DFT results

| Compound | Symmetry | System | Functional | Result | measured |
|---|---|---|---|---|---|
| ordered Sn1.5Si0.5O6P | P1 | - | DFT (r2SCAN) | EST (electron) 1.30 eV; electron polaron level below the CBM 3.01 eV; depth of the self-trapped electron level on Sn 3.01 eV | - |
| ordered SnTe0.5Se0.5(010) | Pmc21 | - | DFT (r2SCAN) | surface formation energy 0.18 J/m2 | - |
| MgMo3F20 | P-1 | - | r²SCAN+U+rVV10 | average volume per atom 13.1 Å^3/atom | - |
| IrBiSe | P213 | - | DFT (r2SCAN) | average volume per atom 21.3 Å^3/atom | - |
| high-pressure cubic palladium(II) fluoride | - | - | hybrid DFT (HSE06) | ΔHf -1.37 eV/atom | formation enthalpy = -1.71 eV/atom (cubic (fluorite-type)) |
| Rb3VO4 | Pnma | - | derived from HSE06, and from the study of self-trapping (r²SCAN, with the carrier's self-interaction removed), with any spin-orbit correction | calculated Eg (incl. any SOC shift) − small electron polaron level depth 3.60 eV | - |
| Ca3Ba2Cs2H8S2 | I4/mmm | - | an estimate of Ce³⁺'s light (PBEsol ΔSCF and a learned potential's force constants, scaled to measurement) | predicted energy of the 5d–4f luminescence of Ce³⁺ 1.43 eV | - |
| Ti2BO | P-6m2 | - | DFT (r2SCAN) | shear elastic modulus 153 GPa; Young's modulus of elasticity 373 GPa | - |
| Ru8ScSi7(110) | Pm-3m | slab: large | DFT (r2SCAN) | ΔE_C* (r2SCAN) 2.22 eV; ΔE_O* (r2SCAN) -0.78 eV; r²SCAN adsorption energy difference ΔE_C* − ΔE_O* 3.01 eV | - |
| Pb2Sc(10-10) | P6222 | - | DFT (r2SCAN) | surface formation energy 0.55 J/m2 | - |
| Nb3C2O2 | R-3m | - | DFT (r2SCAN) | average volume per atom 11.7 Å^3/atom | - |
| Cr2VBO6 | P21/c | - | DFT (r2SCAN) | average volume per atom 9.3 Å^3/atom | - |
| ordered W0.8Mo0.2(215) | I4/mmm | - | DFT (r2SCAN) | E_vac − EF 4.25 eV | - |
| W6Nb4Ta14GeS3 | P4mm | - | DFT (r2SCAN) | ΔHf -0.30 eV/atom | - |
| Lu3HfN4 | R-3m | - | DFT (r2SCAN) | average volume per atom 12.7 Å^3/atom | - |
| Lu2GdCs3O6 | P63/mcm | - | DFT (r2SCAN) | shear elastic modulus 46 GPa; Young's modulus of elasticity 117 GPa | - |
| Y2Mg2Ni | I4/mmm | - | DFT-LDA | average volume per atom 21.9 Å^3/atom | - |
| MoO3 (molybdenum(VI) oxide) | I-42d | - | hybrid DFT (HSE06) | calculated minimum direct energy gap 3.90 eV | MoO3 (orthorhombic alpha-MoO3, Pnma): smallest direct gap = 3.2 eV (nanostructure, diffuse reflectance spectroscopy) |
| AlCd2Cu3 | P4132 | - | DFT (r2SCAN) | incompressibility 113 GPa | - |
| CuGd15Si8O40 | P1 | - | DFT (r2SCAN) | ΔHf -3.42 eV/atom | - |
| ordered Ge0.125Si0.875C | P63mc | - | evGW0 | calculated band-gap energy 3.53 eV | - |
| CrAlY2O6 | P21/c | - | r²SCAN+U | ρ 5.53 g cm⁻³; ΔE vs. competing phases 3 meV/atom | - |
| ScHfN2 | P4/nmm | - | DFT (r2SCAN) | shear elastic modulus 177 GPa; Young's modulus of elasticity 429 GPa | - |
| NaLi5Ga8Sb2Te12 | P1 | - | hybrid DFT (HSE06) | calculated Eg (with SOC) 1.65 eV | - |